Computed values

rutile GeO₂ (space group P4₂/mnm) by rigid-ion Morse (force field) → mean atomic volume 9.4 Å³/atom; vs experiment: volume = 9.26 Å³/atom (diffraction)
Ge₃Ni₂Pt₄ (space group Amm2), under uniaxial strain of -0.5% in the [001] direction by GGA-PBEsol → mean atomic volume 14.3 Å³/atom
MgScTe2I (space group I-4m2) by LDA (remark: without LO-TO splitting) → maximum zone-center phonon frequency (no LO-TO splitting) 291 cm-1
hcp Ti by GGA-PBE → near-Fermi-level density of states (DOS, window half-width ≈ 0.2 eV) 1.081 states/eV per atom
LaO₄Ta (space group P4̄m2), with the lattice vectors of LuTaO₄ by GGA-PBE → direction-averaged hole mass mh (harmonic mean) 1.184 m₀
ZrMoN2 (space group P-3m1) by PET-OMat-S (machine-learned potential) → mean atomic volume 11.2 Å³/atom
Cu₇Zn (space group P2/m), ε = -3% along [100], all other strain components zero by GGA-PBEsol (remark: doubtful) → strain energy 8.960 meV atom⁻¹
AgCo₂Cu₃Sn₂ (space group Amm2) by GGA-PBE → mean atomic volume 14.7 Å³/atom